Simulation summary

RPBE run on Ca4In4SbAs3 (space group R3m, no. 160), Sb(Ca) (q = 0) (site 1 of 2), vs. pure elements, 24 atoms/cell (remark: doubtful: it includes the strain energy of another functional's geometry) finished: formation enthalpy = 2.46 eV
WC run on SrLa2P2Cl2 (space group Cc, no. 9), V(La) (q = 0) (site 2 of 2), cell size N_atoms = 28 (remark: doubtful) finished: net spin magnetisation per cell = 0.443 μ_B, maximum site-projected spin moment = 0.041 μ_B
HSEsol run on In2AsSb(11-20) surface (space group P3m1, no. 156), slab thickness = 6.8 Å finished: calculated minimum direct band gap = 1.544 eV; vs lab value: InAs0.50Sb0.50 (alloy, zinc blende, F-43m): band gap 0.11 eV (film, 5 K, magneto-infrared transmission)
HSE06 run on KO3Br(11-20) surface (space group R3m, no. 160), slab thickness = 18.1 Å finished: ionisation energy = 7.32 eV
PET-OMAD-S (machine-learned potential) run on ScSbGa2YN5 (space group Imm2, no. 44) finished: formation energy per atom = -0.64 eV per atom
optB88-vdW run on Ti2CN (space group Pmmn), (100) surface, 6.0 Å film finished: density of states within about 0.2 eV of the Fermi energy = 0.564 states/eV per atom
PBEsol run on hafnium zirconium carbide (Hf4ZrC5) (space group R-3m, no. 166) finished: density of states within about 0.4 eV of the Fermi energy = 0.154 states/eV per atom
PBE run on CdI2-type palladium ditelluride(10-10) surface, slab thickness = 14.2 Å finished: density of states within about 0.2 eV of the Fermi energy = 0.376 states/eV per atom
LDA run on PtNiAl3 intermetallic (space group P3m1, no. 156) finished: density of states within about 0.2 eV of the Fermi energy = 0.217 states/eV per atom
PBEsol+D3 run on rhombohedral bismuth triiodide, sheet, 1 monolayer (remark: doubtful: it includes the strain energy of another functional's geometry) finished: formation energy per atom = -0.73 eV per atom
PBE0@PBE run on rock-salt calcium selenide(110) surface, slab thickness = 12.5 Å finished: ionisation energy = 5.39 eV
PBEsol run on AuInO2 (space group R-3m), (10-10) surface, 4.8 Å film finished: calculated band-gap energy = 0.00 eV
PBEsol run on NbWSi4 (space group Cmmm), (100) surface, 9.1 Å film finished: electron work function = 4.24 eV
PBEsol run on lithium iron cobalt oxide (Li3FeCo2O6) (space group C2/m, no. 12), V(O) (q = 0) (next to 1 Co, 2 Fe and 3 Li), cell size N_atoms = 36 finished: density of states within about 0.4 eV of the Fermi energy = 0.278 states/eV per atom, DOS spin polarization near E_F = -4.83 %, net spin magnetisation per cell = 12.4 μ_B, maximum site-projected spin moment = 3.605 μ_B
PBE+D3(BJ) run on AsSbSTe2, S(As) (q = 0) in a sheet, with +1.5% equibiaxial in-plane strain applied to a 35-atom cell (remark: doubtful) finished: electron work function = 5.82 eV
PBEsol run on RuCuAl4 intermetallic (space group R-3m, no. 166), (11-20)-oriented surface, slab thickness = 4.1 Å finished: density of states within about 0.2 eV of the Fermi energy = 0.741 states/eV per atom